Calculated properties

[GGA-PBEsol] InO [I4/mmm, #139]: density ρ = 5.99 g/cm³
[r2SCAN+rVV10] KBaCu4As4 [Cmmm, #65]: density ρ = 6.33 g/cm³, energy above the lowest-energy combination of other phases = 20 meV/atom, cohesion energy = 3.64 eV atom⁻¹, density of states at the Fermi energy = 0.21 per eV per atom
[r²SCAN] BaPtC3 [R-3m]: ħω_p (r²SCAN) = 4.14 eV, r2SCAN square-wire resistivity ρ (w = 8 nm, T = 300 K) = 16.2 μΩ cm, electrical resistivity due to phonon scattering at 77 K, calculated with Ziman's formula and the r2SCAN functional = 0.94 μΩ cm, phonon-limited (1/ρ)(dρ/dT) at T = 300 K from r2SCAN = 0.526 % per K, Drude mean free time of electrons at 300 K from the r2SCAN functional = 44.7 fs, ρ_max/ρ_min over crystal directions in r2SCAN = 23.77
[r2SCAN+rVV10] MgHgPO4 [P-1, #2]: average volume per atom = 13.2 Å3/atom
[r2SCAN, harmonic] monoclinic SmNbO4: lowest Γ-point optical phonon frequency (r2SCAN, negative if imaginary) = 117 cm^-1, max. phonon frequency at q = 0 (r2SCAN, without NAC) = 811 cm^-1, minimum r2SCAN phonon frequency at cell-doubling zone-boundary points (negative if imaginary) = 61 cm^-1, softest unstable phonon frequency calculated with the r2SCAN functional (negative, or 0 if there is none) = 0 cm^-1, highest phonon frequency calculated with r2SCAN = 840 cm^-1, average phonon frequency ⟨ω⟩ calculated with r2SCAN = 357 cm^-1; vs measured: highest zone-centre phonon 808.7 cm⁻¹ (polycrystal, Raman)
[r2SCAN, of the electrons alone, at long wavelengths] Ge2TeSe [R3m, #160]: n_max − n_min = 0.531, index of refraction = 5.450
[r²SCAN] TaTc3C [Pm-3m, #221]: average volume per atom = 13.4 Å3/atom
[r²SCAN] L12 ThRh3: average volume per atom = 17.3 Å3/atom; vs measured: volume 17.82 Å³/atom (diffraction)
[PBE0] spinel Na2WO4: computed bandgap = 7.45 eV
[r2SCAN+rVV10 with independent particles and G0W0's gap] NaSnTeI [Pmm2, #25], gap: G0W0, wavelength: 1064, thickness: 500: polarization anisotropy of the absorption onset = 0.41 eV, photovoltaic efficiency limit for an absorber thickness of 500 nm = 23.0 %, high-frequency dielectric constant ε∞ in the independent-particle approximation = 16.89
[r²SCAN] NbNiGa [Cmcm, #63]: bulk modulus = 191 GPa
[HSE] Ag3TeI [Pmmn]: computed minimum direct band gap = 0.86 eV
[r²SCAN] LiNbO3-type LiOsO3 [R3c, #161]: heat of formation = -1.52 eV atom⁻¹
[GGA-PBEsol] SrRh2Si2 [I4/mmm, #139]: electrical resistivity at 300 K = 14.4 μΩ cm
[r²SCAN] Ca2YO3 [C2/m, #12]: density ρ = 4.38 g/cm³, energy above the lowest-energy combination of other phases = 95 meV/atom, cohesion energy = 5.93 eV atom⁻¹, density of states at the Fermi energy = 0.23 per eV per atom
[r²SCAN] Ag3Tl7 [P6_3mc, #186]: net magnetic moment μ = 0.00 μ_B/atom
[phonons alone in r2SCAN, at 300 K] Ti2TcRh [Fm-3m, #225]: electron λ_mfp (300 K, r2SCAN) = 27.2 nm
[r²SCAN] KTiS2 [P6_3/mmc, #194]: site magnetic moment (max.) = 0.78 Bohr magnetons, μ_0M_s = 0.00 T, magnitude of the spin polarization at the Fermi level = 0.0 %, E(lowest non-FM order) − E(FM) = -1 meV per magnetic atom
[r2SCAN with spin-orbit coupling] RbICl2 [R-3m, #166]: valence-band-edge spin splitting calculated with r²SCAN = 0.000 meV, r2SCAN Rashba coefficient αR at the valence band maximum = 0.00 eV Å, r2SCAN spin splitting at the conduction band minimum = 0.000 meV, CBM Rashba splitting parameter calculated with r²SCAN = 0.00 eV Å, r2SCAN VBM valley splitting = 0.000 meV
[HSE] Cu2O [Pn-3m]: average volume per atom = 13.1 Å3/atom; vs measured: volume 12.97 Å³/atom (diffraction)
[r²SCAN] Cd4AsSe2Cl [Pmn2_1, #31]: heavier-carrier mean m* = 1.52 m_e
[GGA-PBEsol] NdTaO4 [P21]: static εr = 34.2; vs measured: NdTaO4 (M-type fergusonite, I2/a, C2/c): static permittivity 18.7 (ceramic, 300 K, infrared reflectivity fit)
[r2SCAN+rVV10] BaZnTh2N4 [P-3m1, #164] (remark: without LO-TO splitting): highest Γ-point phonon frequency = 782 cm^-1
[HSE] CaO2 [I4/mmm]: computed minimum direct band gap = 5.03 eV, density ρ = 3.26 g/cm³, energy above the lowest-energy combination of other phases = 110 meV/atom; vs measured: density 3.23 g/cm³